Ba4SbI5 (Immm) | r2SCAN+rVV10 | average volume per atom: 48 Å³ per atom
RhSbS (P213) | r2SCAN+rVV10 | crystal density: 7.71 g/cm3 | energy relative to competing phases: -135 meV atom⁻¹ | cohesive energy: 4.59 eV/atom; vs expt.: density 7.79 g/cm³ (pyrite type, 298 K, ordered, X-ray density)
Sb in Si(001) at +3.5% strain under Ga at Δμ = −0.28 eV | VASP (PBE) | surface energy γ: 1.13 J/m² | clearing potential Δμ_clear: -0.443 eV | distance to the nearest phase transition: 0.13 eV | seg. energy: -1.03 eV
HfO2: polar orthorhombic HfO2 with 1 La and 2 O added, and 1 Hf removed, in charge state −1, structure 8d8595 | Our DFT code (PBEsol) | energy relative to the starting structure: 0.47 eV
Si(111) terminated with 2/3 P and 1/3 CF3 under +3% strain | PBEsol (remark: counted from the hydrogen-terminated face) | surface stress change: 2.97 N/m
Li6PoO2 (Fd-3m) | r2SCAN | average volume per atom: 14 Å³ per atom
Sn in Cu at 345 °C | PBEsol energies in the five-frequency model | solute tracer diffusion activation energy: 1.79 eV
diamond NV⁻ (back-site Si, ¹³C abundance 0.53%, ²⁹Si abundance 10%) at strain ε = (+0.1, +0.1, 0)% | r2SCAN with core polarisation | contact hyperfine parameter a for ¹³C on site C1: 155 MHz
CaP2O4F4 (C2/c) | PBEsol ΔSCF, scaled to measurement | lowest Ce³⁺ 4f–5d absorption energy: 4.27 eV | Ce³⁺ 5d–4f emission energy: 4.02 eV
Y2BrF5 (P-3) | r2SCAN | average volume per atom: 15 Å³ per atom
Co2BaGe2 (I4/mmm) | r2SCAN | heat of formation: -0.3 eV/atom
KB3Cl3 (R-3) | r2SCAN | magnetization M: 0.0 μB per atom
BiPtCa (F-43m) | r2SCAN+rVV10 | heat of formation: -0.8 eV/atom
CuInSe2 grown in a hydrogen ambient (10^−2 bar, 750 °C, anion share 1, Cu share 1) with Cd at a doping level of 10^17.9 cm⁻³ and given a post-growth anneal at 400 °C | VASP (PBEsol) | log10 of the free hole concentration p in cm⁻³: 20.93 | log10 of the compensating charge concentration in cm⁻³: 20.1 | supersaturation in energy terms: -0.800 eV
Ca3Mg4Si4 (Immm) | PBEsol | average volume per atom: 21 Å³ per atom
Mo2V2O11 (P-1) | HSE06 | computed smallest direct band-gap energy Eg,dir: 2.65 eV